Computed values

| Formula | Symmetry | System | Method | Calculated direct band gap [eV] | experiment |
|---|---|---|---|---|---|
| delta-gallium selenide | - | +2% uniaxial strain along [1-100], other dimensions held | r2SCAN+D3(BJ) | 1.258 | GaSe (P63mc): band gap = 3.0 eV (film, 2 layers, 77 K, scanning tunnelling spectroscopy) |
| wolframite-type scandium tantalate | - | +1.5% biaxial strain in the (010) plane, other dimensions held | HLE17 | 3.845 | - |
| InGa3N4 | No. 25 | at 4 GPa | HSE06 | 2.168 | In0.25Ga0.75N (alloy, wurtzite, P63mc): band gap = 2.71 eV (film, spectroscopic ellipsometry) |
| GaAl5P5As | No. 8 | - | HSE06 | 2.546 | - |
| LiScSeTe | No. 156 | - | DD-PBE0 | 2.174 | - |
| GeSe2 | P41212 | - | HSE06 | 2.465 | GeSe2 (P21/c): band gap = 2.5 eV (crystalline) |
| AlAsO4 | P3121 | - | HSE06 | 6.368 | - |
| CdIn2SiN4 | No. 121 | at 10 GPa | GW (G0W0@HSE06) | 2.564 | - |